First-principles data

CdZnTe2 (P3m1), Tl substituting for Cd, 1 in 9
functional: PBEsol
remark: doubtful
ΔE_sub: 1.17 eV

OsBe3Mn4Ti8 (Pm-3m, No. 221)
functional: PBE
average DOS within approximately ±0.4 eV of the Fermi level: 0.728 states/eV per atom

copper diphosphide (110) (P21/c, No. 14), 7.1 Å slab
functional: PBE
remark: doubtful: it includes the strain energy of another functional's geometry
surface energy σ: 0.74 J/m2

6R-CaSi2 (R-3m)
functional: PBEsol
average volume per atom: 21.3 Å³/atom
experimental value: CaSi2 (P-3m1): volume = 22.25 Å³/atom (diffraction)

C15 CaAl2 (Fd-3m)
functional: PBEsol
average DOS within approximately ±0.4 eV of the Fermi level: 0.520 states/eV per atom

aluminium antimonide (110) (F-43m, No. 216), 6.5 Å slab
functional: PBE
remark: doubtful: it includes the strain energy of another functional's geometry
surface energy σ: 0.57 J/m2

Al5In2P6As (Cm, No. 8)
functional: PBE
calculated max. energy gap near EF: 1.286 eV
calculated gap between the highest occupied and lowest unoccupied levels: 1.286 eV

AlSrSi (P-6m2, No. 187)
functional: r²SCAN
lattice parameter along the a axis: 4.251 Å
cell length c: 4.777 Å
density ρ: 3.170 g/cc
mean NN distance: 2.778 Å
minimum distance between any two atoms: 2.454 Å